Crystal, Symmetry, System, observed, Method, Remark, Result
(0001) Co3PtNi3 surface, No. 176, 4.1 Å film, -, r²SCAN+rVV10, -, electronic DOS in a window of about ±0.2 eV centered on the Fermi energy 1.000 states/eV per atom; spin polarisation near the Fermi level -73.36 %; maximum site-projected spin moment 2.135 Bohr magnetons
In2CuMnS4, I-42m, "Tl substituting for In, 1 in 8", -, rMS-RPBEl, doubtful: it includes the strain energy of another functional's geometry, substitution energy -0.57 eV
T-YNbO4, -, -, YNbO4 (C2/c): band gap 4.4 eV (transmittance), HSE12, -, calculated bandgap energy 6.06 eV
In2S2Se, C2/c, "Pb substituting for In, 1 in 12", -, LDA, doubtful: it includes the strain energy of another functional's geometry, substitution energy 1.23 eV
LaPbO2Cl, No. 11, -, -, HSE06, -, cell length a 6.996 angstrom; lattice parameter b 4.101 angstrom; c-axis length 8.360 angstrom; density 6.002 g/cm^3; mean nearest-neighbour distance 2.466 angstrom; angle β between the conventional lattice vectors a and c 107.4 degrees
(10-10) Y3NiGa3Sn2 surface, No. 189, 12.4 Å film, -, HSE03, -, calculated bandgap energy 0.00 eV
(111) Ir3Rh surface, No. 221, 17.6 Å film, -, r²SCAN+SOC, doubtful: it includes the strain energy of another functional's geometry, γ_surf 2.43 J/m2
CaFeO3, Pnma, -, -, mBEEF, -, net spin moment 0.77 μ_B/atom